DFT results

GGA-PBEsol gives ordered Mg0.4Cd0.2Zn0.4Se in Imm2 a compression modulus of 55 GPa.
rev-vdW-DF2 gives TiSSe in P-3m1 (pressurized to 2 GPa) a compression modulus of 55 GPa.
GGA-PBEsol predicts that LiMgP in Pnma has a compression modulus of 54 GPa.
PBE+D3(BJ) gives Ga3PAs2 in P3m1 a compression modulus of 75 GPa.
SevenNet-0 (machine-learned potential) predicts that HfCoNiSi2 in F222 (F222 ordering) has a compression modulus of 176 GPa.
PBEsol+D3(BJ) predicts that ordered Hg0.25Cd0.75S0.5Se0.5 in Pmm2 has a compression modulus of 62 GPa.
PET-OMat-S (machine-learned potential) gives WCrO6 in P21 a compression modulus of 80 GPa.
PBE+D3(BJ) gives orthorhombic SiS2 in Ibam a compression modulus of 17 GPa.
MACE-MPA-0 (machine-learned potential) predicts that MgHg2Zn2S5 in Imm2 has a compression modulus of 57 GPa.
revPBE+D3(BJ) gives Cd2HgSeTe2 in P3m1 a compression modulus of 46 GPa.
MACE-MPA-0 (machine-learned potential) gives YSc3AlN5 in R3m a compression modulus of 192 GPa.
MACE-MPA-0 (machine-learned potential) predicts that CoNiSn2 in Pnnm has a compression modulus of 115 GPa.
SevenNet-0 (machine-learned potential) predicts that FeCoGa2 in Pmc21 has a compression modulus of 104 GPa.
SevenNet-0 (machine-learned potential) predicts that BaTiCO in P3m1 (remark: doubtful: it relaxed to a cell whose proportions differ from the given one's by over 8%) has a compression modulus of 86 GPa.
PET-OMat-S (machine-learned potential) predicts that rock-salt InN in Fm-3m has a compression modulus of 150 GPa. Experiment gives it a bulk modulus of 170 GPa.
PET-MAD-S 1.6 (machine-learned potential) gives Nb3Se4 in P63/m a compression modulus of 70 GPa.
PET-OMat-S+D3(BJ) (machine-learned potential) predicts that ordered GaP0.5As0.5 in P3m1 has a compression modulus of 73 GPa.
PW91 predicts that wurtzite CdTe in P63mc has a compression modulus of 36 GPa. In the lab, CdTe (F-43m) shows a bulk modulus of 43.7 GPa.
GGA-PBEsol predicts that SrHfO3 in Pm-3m (constrained to the SrTiO3 lattice) has a compression modulus of 330 GPa.
GGA-PBE gives InBi in P4/nmm a compression modulus of 31 GPa.
PET-OMat-S (machine-learned potential) gives Li2Pt in P6/mmm (on the lattice of Li2Zn) a compression modulus of 44 GPa.
GGA-PBEsol gives CuAu-ordered CuInS2 in P-4m2 a compression modulus of 75 GPa. In the lab, CuInS2 (I-42d) shows a bulk modulus of 75 GPa.
rev-vdW-DF2 predicts that MoSSe in P3m1 has a compression modulus of 50 GPa.
MACE-MPA-0 (machine-learned potential) predicts that Ta4NbMoC2N4 in P3m1 has a compression modulus of 339 GPa.